With HSE06, we obtain for CuB2SnO6 (space group P-1) (remark: doubtful) a calculated largest gap near EF of 3.891 eV.
Calculations on Pb substituting for Al (Pb_Al) (site 3 of 5) in Ga2Al5Sb7 (space group R3m, no. 160) (6.67% Pb substitution) with HSE06 yield a calculated largest gap near EF of 0.383 eV, a calculated energy gap between occupied and unoccupied states of 0.000 eV and a largest atomic spin magnetic moment of 0.123 μ_B.
Calculations on Cl substituting for O (Cl_O) (2-fold site) in SrV3O7 (space group Pmmn, no. 59) (7.14% Cl substitution) with r²SCAN0 yield a calculated largest gap near EF of 4.420 eV, a calculated energy gap between occupied and unoccupied states of 4.420 eV, a net μ_spin per cell of 7 μ_B and a largest atomic spin magnetic moment of 1.602 μ_B.
With HSE06, we obtain for Ca substituting for Sr (Ca_Sr) (site 2 of 2) in Sr2GeS4 (space group P21/m, no. 11) (sublattice concentration 1/8) a calculated largest gap near EF of 3.273 eV and a calculated energy gap between occupied and unoccupied states of 3.273 eV.
Calculations on Ti substituting for Sb (Ti_Sb) in stephanite (Ag5SbS4) (sublattice concentration 1/4) with HSE06 yield a calculated largest gap near EF of 1.488 eV, a calculated energy gap between occupied and unoccupied states of 1.488 eV, a net μ_spin per cell of 1 μ_B and a largest atomic spin magnetic moment of 0.698 μ_B. In the lab, undoped Ag5SbS4 (stephanite, Cmc21) shows a band gap of 1.6 eV.
Calculations on Cu2ZnSiSe2Te2 (space group Fmm2, no. 42) with HSE06 yield a calculated largest gap near EF of 1.015 eV and a calculated energy gap between occupied and unoccupied states of 1.015 eV.
With mBEEF, we obtain for Se substituting for S (Se_S) in RbCrS2O8 (space group P-3, no. 147) (sublattice concentration 1/6) a calculated largest gap near EF of 2.901 eV and a calculated energy gap between occupied and unoccupied states of 2.901 eV.
With DD-r²SCANH, we obtain for the neutral N vacancy (V_N) (site 1 of 8) in ordered Sc0.125Ga0.625Al0.25N (space group Cm, no. 8) (supercell of 32 atoms) (remark: doubtful) a calculated largest gap near EF of 1.572 eV.
Calculations on Ga5AlAs2Sb4 (space group Pmm2, no. 25) with HSE06 yield a calculated largest gap near EF of 0.932 eV and a calculated energy gap between occupied and unoccupied states of 0.932 eV.
With DD-PBE0, we obtain for a neutral Cd interstitial in MgCdZn4O6 (space group P3) (36-atom cell) a calculated largest gap near EF of 1.763 eV and a calculated energy gap between occupied and unoccupied states of 0.000 eV.
Calculations on neutral antisite Ti on the Mg sublattice (Ti_Mg) in MgAg2TiSe4 (space group I-4, no. 82) (supercell of 32 atoms) with LDA (remark: doubtful: the moment doesn't fit the electron count, so bands are partly filled on this k-mesh) yield a calculated largest gap near EF of 0.885 eV and a calculated energy gap between occupied and unoccupied states of 0.000 eV.
With DD-RSH-CAM, we obtain for Pd substituting for Cu (Pd_Cu) in SrCuTaS4 (space group P21/m, no. 11) (sublattice concentration 1/4) a calculated largest gap near EF of 2.986 eV, a calculated energy gap between occupied and unoccupied states of 2.986 eV, a net μ_spin per cell of 1 μ_B and a largest atomic spin magnetic moment of 0.655 μ_B.
Calculations on Sb substituting for Te (Sb_Te) (site 3 of 4) in Mg3Cd3S2Te4 (space group P1, no. 1) (sublattice concentration 1/12) with SOGGA yield a calculated largest gap near EF of 0.778 eV and a calculated energy gap between occupied and unoccupied states of 0.000 eV.
Calculations on Zn substituting for Ga (Zn_Ga) in ordered In0.4Ga0.4Al0.2Sb (space group I-4m2, no. 119) (sublattice concentration 1/6) with r²SCAN yield a calculated largest gap near EF of 0.487 eV and a calculated energy gap between occupied and unoccupied states of 0.000 eV.
Calculations on CdIn5Al2Sb8 (space group C2, no. 5) (closely spaced dopants) with HSE06 yield a calculated largest gap near EF of 0.643 eV and a calculated energy gap between occupied and unoccupied states of 0.000 eV.
Calculations on Ga4Al3P7 (space group Imm2, no. 44) with LDA yield a calculated largest gap near EF of 1.486 eV and a calculated energy gap between occupied and unoccupied states of 1.486 eV.
Calculations on Pb substituting for Sn (Pb_Sn) in ordered Sn0.125Ge0.625Si0.25 (space group I-4, no. 82) (sublattice concentration 1/5) with DD-RSH-CAM+SOC yield a calculated largest gap near EF of 0.543 eV and a calculated energy gap between occupied and unoccupied states of 0.543 eV.
Calculations on Be substituting for Cd (Be_Cd) in ilmenite CdSnO3 (sublattice concentration 1/8) with DD-PBE0 yield a calculated largest gap near EF of 3.395 eV and a calculated energy gap between occupied and unoccupied states of 3.395 eV. As measured, undoped CdSnO3 (ilmenite, R-3) has a band gap of 3.07 eV.
With HISS, we obtain for Cd substituting for Hg (site 1 of 2) in MgHg3Te4 (space group I-42m) (1 in 12) a calculated largest gap near EF of 1.177 eV and a calculated energy gap between occupied and unoccupied states of 1.177 eV.
With HSE06, we obtain for AgSeF5 (space group Cc) a calculated largest gap near EF of 4.975 eV and a calculated energy gap between occupied and unoccupied states of 4.975 eV.
With DSH, we obtain for K substituting for Li (K_Li) (site 2 of 2) in Föppl-structure LiO (sublattice concentration 1/16) a calculated largest gap near EF of 6.873 eV and a calculated energy gap between occupied and unoccupied states of 6.873 eV. When undoped LiO (P63/mmc) is measured, the optical gap is 3.0 eV (powder, 295 K, UV/Vis diffuse reflectance).
Calculations on I substituting for S (I_S) in Ag2CdSiS2Se2 (space group Fmm2, no. 42) (sublattice concentration 1/8) with HSE06 yield a calculated largest gap near EF of 1.389 eV and a calculated energy gap between occupied and unoccupied states of 0.000 eV.
With rVV10, we obtain for N substituting for S (N_S) (site 1 of 3) in ordered ScSbS1.5Se1.5 (space group R3m, no. 160) (sublattice concentration 1/12) a calculated largest gap near EF of 1.138 eV and a calculated energy gap between occupied and unoccupied states of 0.000 eV.
With HSE06, we obtain for Sc substituting for Ca (11-fold site) in Ca3SiO (space group Imma) (4.17% Sc) a calculated largest gap near EF of 0.305 eV and a calculated energy gap between occupied and unoccupied states of 0.000 eV. In experiments on undoped Ca3SiO (Imma), the band gap is 0.87 eV (powder, diffuse reflectance).
With HSE06, we obtain for S substituting for O (S_O) (site 1 of 2) in Ni2InTaO6 (space group R3, no. 146) (sublattice concentration 1/24) a calculated largest gap near EF of 3.745 eV, a calculated energy gap between occupied and unoccupied states of 3.745 eV, a net μ_spin per cell of 0.000 μ_B and a largest atomic spin magnetic moment of 1.734 μ_B.
Calculations on a neutral Ga interstitial in CsGaS3 (space group P21/c) (40-atom cell) with evGW@r²SCAN (remark: doubtful) yield a calculated largest gap near EF of 2.314 eV. Experiment gives undoped CsGaS3 (P21/c) a band gap of 2.78 eV (powder, optical absorption edge).
With HISS, we obtain for neutral interstitial O (O_i) in ordered Ga3.5Al0.5N3P (space group Pm, no. 6) (supercell of 32 atoms) (remark: doubtful) a calculated largest gap near EF of 1.244 eV.
With HSE06+D3, we obtain for 3R-GaSe a calculated largest gap near EF of 1.937 eV and a calculated energy gap between occupied and unoccupied states of 1.937 eV. In experiments on it, the band gap is 2.1 eV (Photoluminescence).
Calculations on neutral interstitial H (H_i) in ordered Rb0.5K0.5PbI3 (space group R3, no. 146) (supercell of 30 atoms) with LDA yield a calculated largest gap near EF of 1.830 eV and a calculated energy gap between occupied and unoccupied states of 0.000 eV.
With HSE06, we obtain for Ag2SnSe3 (space group Cm) a calculated largest gap near EF of 0.781 eV and a calculated energy gap between occupied and unoccupied states of 0.781 eV. When Ag2SnSe3 (phase not stated) is measured, the band gap is 0.81 eV (293 K, photoelectric gap, photoconductivity).
With HSE06, we obtain for neutral interstitial H (H_i) in β-Na2ThF6 (supercell of 27 atoms) a calculated largest gap near EF of 8.336 eV, a calculated energy gap between occupied and unoccupied states of 0.588 eV, a net μ_spin per cell of 1 μ_B and a largest atomic spin magnetic moment of 0.346 μ_B.
Calculations on ordered Hf0.5Ti0.5Se2 (space group Imma, no. 74) with HSE06 yield a calculated largest gap near EF of 0.214 eV and a calculated energy gap between occupied and unoccupied states of 0.214 eV.